Calculated properties

MS-PBEl predicts that Sc₂As in P6̄2m has an atomic volume of 20.3 A^3/atom.
WC predicts that KTlCl₄ in I4₁/a has a heat of formation of -1.24 eV atom⁻¹.
PBEsol predicts that the (100) surface of CoSb2-type RhP₂ (5.3 Å thick film) has a calculated energy band gap of 0.00 eV. Measurements on bulk RhP2 (P21/c) find a band gap of 1.0 eV (298 K, one-figure value compiled from Landolt-Börnstein).
HSEsol gives the (101̄0) surface of Mg₂Ni₃As in P6₃/mmc (4.3 Å thick film) an E_vac − EF of 3.91 eV.
HSE06 gives Ga₅N₂P₂Sb in Cm a DOS within ~0.4 eV of EF of 0.110 states/eV per atom.
r²SCAN+rVV10+SOC gives AuAg in Pmma a DOS within ~0.2 eV of EF of 0.258 states/eV per atom and an average electron speed at the Fermi level of 12.12 10⁵ m/s.
PBEsol gives Sc substituting for Ti in ilmenite NiTiO3 in R-3 (1 in 8) (remark: not the ground state) an energy of substitution of 0.37 eV.
r²SCAN gives Sr₂ZnGeN in P2₁/m an atomic volume of 23.3 A^3/atom.
r²SCAN predicts that CaPd₂Au₄ in I4/mmm has an elastic tensor component C33 of 201.1 GPa, an elastic tensor component C44 of 27.77 GPa, a Poisson's ratio (Hill) of 0.371, a longitudinal sound velocity vl (polycrystalline) of 3.585 km/s, an aggregate shear-wave velocity VS of 1.624 km/s and a θD^el of 206.0 K.
HSE06 predicts that neutral oxygen in an interstitial position (Oᵢ) in MgHg₂Zn₂S₅ in R3m (30-site supercell) has a calculated largest gap near EF of 1.744 eV and a calculated gap between the highest occupied and lowest unoccupied levels of 1.744 eV.
r²SCAN+D3(BJ) gives a sheet of Nb₂WMo₂S₁₀ in Cm (layer number N = 1) a DOS within ~0.2 eV of EF of 0.324 states/eV per atom.
BLYP predicts that a gallium-on-cadmium substitution (GaCd) (site 1 of 3) in Cd₃In₂GeO₈ in P1 (substitution level 1/6) (remark: doubtful: it includes the strain energy of another functional's geometry) has an energy of substitution of -1.80 eV.